Calculations on orthorhombic Al2BAs2Sb (Imm2, orthorhombic) with DFT (LDA) yield a conduction-band effective mass of 0.33 m0.

With hybrid DFT (HSE06), we obtain for tetragonal NbRb2F4 (I4/mmm, tetragonal) (on the lattice of Cs2NbF4) a computed band-gap energy of 0.00 eV.

With vdW-DF3-opt1, we obtain for monoclinic molybdenum diarsenide (MoAs2) (C2/m, monoclinic) a cell volume per atom of 16.9 A^3/atom. In the lab, MoAs2 (C2) shows a volume of 16.77 Å³/atom (diffraction).

With PBEsol+D3, we obtain for monoclinic C3BrN (P21/m, monoclinic) (at 3 GPa) a lowest zone-center optical phonon frequency (negative if imaginary) of 65.34 cm⁻¹.

With hybrid DFT (HSE06), we obtain for Ru2Cu3 (I4/mmm) an enthalpy of formation of 0.34 eV/atom.

With r2SCANh, we obtain for orthorhombic Sr4SbCl5 (Immm, orthorhombic) a computed band-gap energy of 2.15 eV.

Calculations on tetragonal CdRb2F2I2 (I4/mmm, tetragonal) with r2SCAN+D3(BJ) yield a lowest zone-center optical phonon frequency (negative if imaginary) of 40.80 cm⁻¹, an orientationally averaged electronic relative permittivity εr,∞ of 3.173, an orientationally averaged refractive index in the long-wavelength limit of 1.781 and a Δn (ne − no) of 0.147.

Calculations on tetragonal AlMg2AgO4 (I-42m, tetragonal) with DFT (r2SCAN) yield a ρ_calc of 4.219 g/cc, an avg. NN distance rNN of 1.893 angstrom, a unit cell dimension a of 4.802 angstrom, a cell parameter along the c axis of 8.448 angstrom and a ⟨dNN⟩ (Mg site, 4-fold coordination) of 1.996 angstrom.

With PET-OMat-S (machine-learned potential), we obtain for tetragonal MoTi2Zn (P4/mmm, tetragonal) a Hill shear modulus of 30.91 GPa, a modulus of elasticity (Hill average) of 85.51 GPa, a second-order elastic constant C11 of 189.8 GPa, a second-order elastic constant C12 of 110.4 GPa, a second-order elastic constant C13 of 92.79 GPa and a second-order elastic constant C33 of 144.5 GPa.

With HISS+SOC, we obtain for orthorhombic PbSn3Co2 (Fmm2, orthorhombic) (at 2 GPa) a cell volume per atom of 17.6 A^3/atom.

Calculations on CsK2InCl6 (R3) (-1% biaxial strain in the (0001) plane) with HSE06+BSE yield a binding energy of the lowest Q = 0 exciton of 1.979 eV, an energy of the first bright exciton of 3.787 eV and a 589 nm refractive index with excitonic contributions included of 1.735.

Calculations on tetragonal Sn3PtBa (I4mm, tetragonal) with r2SCAN+SOC yield a cell volume per atom of 27.1 A^3/atom.

Calculations on tetragonal Ru2SrGeP (I4mm, tetragonal) with DFT-PBEsol yield an enthalpy of formation of -0.75 eV/atom.

Calculations on rhombohedral SnLa2SrO6 (R-3, rhombohedral) with DFT (r2SCAN) (remark: without LO-TO splitting) yield a highest phonon wavenumber at q = 0 (without LO–TO splitting) of 625 cm⁻¹.

Calculations on hexagonal AgCaP (P63/mmc, hexagonal) with hybrid DFT (HSE06) yield a cell volume per atom of 21.0 A^3/atom. In experiments on AgCaP (P-62m), the volume is 19.93 Å³/atom (diffraction).

With PET-MAD-S 1.6 (machine-learned potential), we obtain for stannite-type copper zinc germanium selenide (-3.6% uniaxial strain along [100], other dimensions held) a strain energy per atom of 7.694 meV/atom and a uniaxial stress (+ tensile, − compressive) of -3.174 GPa.

Calculations on rhombohedral SrBaSe2O8 (R-3, rhombohedral) with hybrid DFT (HSE06) yield a conduction-band effective mass of 0.50 m0.

With BEEF-vdW, we obtain for MgCd5S6 (Cm) (-3.6% biaxial strain in the (010) plane) a cell volume per atom of 25.0 A^3/atom.

Calculations on TiZrCrMo3 (R3m) with DFT-PBEsol yield a N(E) within ~0.2 eV of EF of 0.601 states/eV per atom, a Hill shear modulus of 61.40 GPa, a modulus of elasticity (Hill average) of 167.3 GPa, a second-order elastic constant C11 of 300.4 GPa, a second-order elastic constant C12 of 166.0 GPa and a second-order elastic constant C13 of 154.8 GPa.

Calculations on hexagonal Ga3ZnSc3Ge2 (P-62m, hexagonal) with DFT-PBEsol yield a computed band-gap energy of 0.00 eV.

Calculations on tetragonal Al2TiW5 (P-4m2, tetragonal) with PET-OMAD-S (machine-learned potential) yield a lowest zone-center optical phonon frequency (negative if imaginary) of 105.0 cm⁻¹.

Calculations on YMg2Si2 (C2/m) with vdW-DF3-opt2 (remark: doubtful: it includes the strain energy of another functional's geometry) yield an enthalpy of formation of -0.38 eV/atom.

Calculations on BaCuSn (P4/nmm) with WC yield a N(E) within ~0.2 eV of EF of 0.640 states/eV per atom.

With DFT-PBEsol, we obtain for chalcopyrite copper indium telluride (-2% uniaxial strain along [100]) a strain energy per atom of 1.285 meV/atom and a uniaxial stress (+ tensile, − compressive) of -0.678 GPa.